According to vdW-DF-C09, BiNaSe₂ [R-3m, No. 166] has a volume per atom of 26.6 Å³/atom.

According to PBEsol, rock-salt SrTe [Fm-3m] (at 0.5 GPa) has a volume per atom of 35.5 Å³/atom.

According to PET-MAD-S 1.6 (machine-learned potential), Mo₂NP [P-6m2, No. 187] has a volume per atom of 12.1 Å³/atom.

At the PBEsol level, aluminium (biaxially strained by -0.75% in the (001) plane) (remark: doubtful: the k-mesh, or the interpolation on it, may be too coarse) shows a volume per atom of 16.0 Å³/atom. Measurements on unstrained Al (Fm-3m) find a volume of 16.41 Å³/atom (diffraction).

At the r2SCAN+D3(BJ) level, 2H-stannic sulfide shows a volume per atom of 22.9 Å³/atom.

According to LDA, beta-mercury(II) sulfide [F-43m, No. 216] has a volume per atom of 24.8 Å³/atom. As measured, it has a volume of 25.05 Å³/atom (diffraction).

At the PBEsol level, rutile zinc(II) fluoride shows a volume per atom of 11.6 Å³/atom. Experimentally, it has a volume of 11.55 Å³/atom (diffraction).

At the GFN1-xTB (tight binding) level, indium monophosphide shows a volume per atom of 26.7 Å³/atom. Experimentally, it has a volume of 25.41 Å³/atom (diffraction).

According to r²SCAN, CaGeN2 [R-3m] has a volume per atom of 17.7 Å³/atom.

At the PBE level, PtTa₂W [P4/mmm, No. 123] shows a volume per atom of 16.9 Å³/atom.

According to r²SCAN, cubic dirubidium sulfide has a volume per atom of 38.9 Å³/atom. In the lab, it shows a volume of 37.31 Å³/atom (diffraction).

According to PET-OMAD-S (machine-learned potential), Ir₃V [Pm-3m, No. 221] has a volume per atom of 13.6 Å³/atom. In the lab, Ir3V (Pm-3m) shows a volume of 13.83 Å³/atom (diffraction).

At the CHGNet 0.3.0 (machine-learned potential) level, B2 AuZn (at 5 GPa) shows a volume per atom of 15.6 Å³/atom. Experimentally, AuZn (Pm-3m) at ambient pressure has a volume of 15.48 Å³/atom (diffraction).

At the LDA level, hcp lanthanum metal [P6₃/mmc, No. 194] shows a volume per atom of 32.8 Å³/atom. In the lab, La (Fm-3m) shows a volume of 37.13 Å³/atom (diffraction).

At the PBEsol level, AuNaTe [P6₃/mmc, No. 194] shows a volume per atom of 26.0 Å³/atom. As measured, it has a volume of 25.54 Å³/atom (diffraction).

According to PBEsol, Bi [Im-3m] has a volume per atom of 30.2 Å³/atom. Measurements on Bi (R-3m) find a volume of 35.38 Å³/atom (diffraction).

According to PBE, anatase (titanium(IV) oxide) has a volume per atom of 11.7 Å³/atom. In the lab, it shows a volume of 11.17 Å³/atom (diffraction).

At the r²SCAN level, HfIr3 [Pm-3m] shows a volume per atom of 15.3 Å³/atom. Experiment gives HfIr3 (Pm-3m) a volume of 15.23 Å³/atom (diffraction).

According to MS2, caesium silver bismuth chloride double perovskite [Fm-3m, No. 225] has a volume per atom of 31.6 Å³/atom. In experiments on it, the volume is 31.43 Å³/atom (293 K, diffraction).

At the r²SCAN level, CMo₂NTi₄ [P-3m1, No. 164] shows a volume per atom of 13.3 Å³/atom.

According to PBE, rutile tin(IV) oxide [P4₂/mnm, No. 136] has a volume per atom of 12.5 Å³/atom. When it is measured, the volume is 11.91 Å³/atom (diffraction).

According to LDA, Hf2Ni [I4/mcm] has a volume per atom of 16.7 Å³/atom. As measured, it has a volume of 17.95 Å³/atom (diffraction).

At the PBE level, antifluorite dipotassium selenide [Fm-3m, No. 225] shows a volume per atom of 38.7 Å³/atom. As measured, it has a volume of 37.69 Å³/atom (diffraction).

According to GFN1-xTB (tight binding), epsilon-Ti2N [P42/mnm] has a volume per atom of 12.3 Å³/atom. Measurements on it find a volume of 12.37 Å³/atom (diffraction).

At the LDA level, magnesium germanium nitride [I-42d, No. 122] shows a volume per atom of 11.5 Å³/atom.

At the r²SCAN level, B1 scandium monosulphide (+0.8% strain applied along the [001] axis) shows a volume per atom of 17.8 Å³/atom. In experiments on unstrained ScS (Fm-3m), the volume is 17.23 Å³/atom (diffraction).

At the PET-MAD-S 1.6 (machine-learned potential) level, NaCl-type calcium monoselenide (biaxially strained by -2% in the (001) plane) shows a volume per atom of 25.4 Å³/atom.

At the PET-OMat-S (machine-learned potential) level, löllingite-type ruthenium diarsenide (biaxially strained by -0.75% in the (100) plane) shows a volume per atom of 17.1 Å³/atom. As measured, unstrained RuAs2 (Pnnm) has a volume of 16.61 Å³/atom (diffraction).

According to LDA, titanium(II) fluoride [Fm-3m, No. 225] has a volume per atom of 10.5 Å³/atom. Measurements on it find a volume of 11.42 Å³/atom (diffraction).

According to EAM (force field), AgTi₂ [I4/mmm, No. 139] (biaxially strained by -1.5% in the (001) plane) has a volume per atom of 17.7 Å³/atom.

According to PBE, AuNb₃ [Pm-3n, No. 223] has a volume per atom of 17.9 Å³/atom. Measurements on it find a volume of 17.66 Å³/atom (diffraction).

According to PBEsol, Al₂BGaN₄ [I-42m, No. 121] (biaxially strained by +0.8% in the (100) plane) has a volume per atom of 9.4 Å³/atom.